First-principles data

Crystal	Space group	Functional	Result	lab value
Hf$_2$CN	P4/mmm, tetragonal	LDA	D$_{calc}$ 13.76 g/cc; mean nearest-neighbor separation 2.259 Å; mean separation ⟨d⟩ between carbon and its 6 closest neighbors 2.261 Å; mean separation ⟨d⟩ between nitrogen and its 6 closest neighbors 2.261 Å	-
Hf4C3N	Pm-3m	PBE	D$_{calc}$ 12.82 g/cc; mean nearest-neighbor separation 2.313 Å; cell parameter a 4.626 Å; mean separation ⟨d⟩ between nitrogen and its 6 closest neighbors 2.313 Å; mean separation ⟨d⟩ between carbon and its 6 closest neighbors 2.313 Å	-
Sn7Ge	P-43m	PBE	D$_{calc}$ 5.343 g/cc; mean nearest-neighbor separation 2.789 Å; cell parameter a 6.548 Å; mean separation ⟨d⟩ between tin and its 4 closest neighbors 2.850 Å; mean separation ⟨d⟩ between germanium and its 4 closest neighbors 2.742 Å	-
InAlGaN$_3$	Cc, monoclinic	PBEsol	D$_{calc}$ 5.738 g/cc; mean nearest-neighbor separation 1.945 Å; cell parameter a 9.830 Å; b-axis length 5.661 Å; length of lattice vector c 5.274 Å; conventional unit-cell parameter β 90.09 °	-
InGa$_3$O$_6$	R3, rhombohedral	PBEsol	D$_{calc}$ 6.686 g/cc; mean nearest-neighbor separation 1.956 Å; cell parameter a 5.136 Å; length of lattice vector c 13.70 Å; mean separation ⟨d⟩ between indium and its 6 closest neighbors 2.178 Å; mean separation ⟨d⟩ between gallium and its 6 closest neighbors 2.017 Å	-
K$_4$HgP$_2$	R-3m, rhombohedral	PBEsol	D$_{calc}$ 2.847 g/cc; mean nearest-neighbor separation 2.892 Å; cell parameter a 5.610 Å; length of lattice vector c 26.90 Å; ⟨d$_{NN}$⟩ for P 2.389 Å	a = 5.671 Å (single crystal, single-crystal X-ray diffraction)
AlGa3P4	P-43m	PBE	D$_{calc}$ 3.584 g/cc; mean nearest-neighbor separation 2.381 Å; cell parameter a 5.505 Å; mean separation ⟨d⟩ between gallium and its 4 closest neighbors 2.385 Å; mean separation ⟨d⟩ between aluminum and its 4 closest neighbors 2.378 Å	-
alpha-strontium disilicide	-	PBE	D$_{calc}$ 3.386 g/cc; mean nearest-neighbor separation 2.689 Å; cell parameter a 6.558 Å; mean separation ⟨d⟩ between strontium and its 8 closest neighbors 3.295 Å	density = 3.35 g/cm³ (cubic), a = 6.534 Å (polycrystal, powder X-ray diffraction)
Sn$_2$Si$_5$C	P-42m, tetragonal	PBEsol	D$_{calc}$ 4.043 g/cc; mean nearest-neighbor separation 2.184 Å; cell parameter a 5.344 Å; length of lattice vector c 5.607 Å; mean separation ⟨d⟩ between tin and its 4 closest neighbors 2.554 Å; mean separation ⟨d⟩ between carbon and its 4 closest neighbors 1.998 Å	-
Cd$_4$ZnHgTe$_6$	Pm, monoclinic	r2SCAN	D$_{calc}$ 6.010 g/cc; mean nearest-neighbor separation 2.776 Å; cell parameter a 7.947 Å; b-axis length 4.581 Å; length of lattice vector c 11.24 Å; conventional unit-cell parameter β 90.07 °	-
Mg3CdH5F3	Amm2	PBEsol	D$_{calc}$ 3.128 g/cc; mean nearest-neighbor separation 1.943 Å; cell parameter a 6.044 Å; b-axis length 6.473 Å; length of lattice vector c 6.713 Å; mean separation ⟨d⟩ between fluorine and its 3 closest neighbors 2.039 Å	-
Al$_3$InSb$_4$	P-43m, cubic	PBE	D$_{calc}$ 4.493 g/cc; mean nearest-neighbor separation 2.722 Å; cell parameter a 6.319 Å; mean separation ⟨d⟩ between indium and its 4 closest neighbors 2.831 Å; mean separation ⟨d⟩ between aluminum and its 4 closest neighbors 2.706 Å	-
HfZrTi$_2$Ge$_2$Si$_6$	C2, monoclinic	r2SCAN	D$_{calc}$ 6.013 g/cc; mean nearest-neighbor separation 2.606 Å; cell parameter a 8.793 Å; b-axis length 8.561 Å; length of lattice vector c 4.984 Å; conventional unit-cell parameter β 90.13 °	-
Sn$_4$Ge$_3$C	P-43m, cubic	PBEsol	D$_{calc}$ 5.863 g/cc; mean nearest-neighbor separation 2.413 Å; cell parameter a 5.844 Å; mean separation ⟨d⟩ between germanium and its 4 closest neighbors 2.621 Å; mean separation ⟨d⟩ between carbon and its 4 closest neighbors 2.289 Å	-
LiSrB3S6	Cc	PBE	D$_{calc}$ 2.212 g/cc; mean nearest-neighbor separation 1.980 Å; cell parameter a 15.05 Å; b-axis length 8.783 Å; length of lattice vector c 8.128 Å; conventional unit-cell parameter β 116.8 °	a = 14.933, b = 8.703, c = 7.866 Å (diffraction, on the paper's own axes)
Li$_4$TaBiNb$_2$O$_{12}$	C2, monoclinic	PBEsol	D$_{calc}$ 5.266 g/cc; mean nearest-neighbor separation 1.986 Å; cell parameter a 5.111 Å; b-axis length 9.803 Å; length of lattice vector c 10.22 Å; conventional unit-cell parameter β 101.6 °	-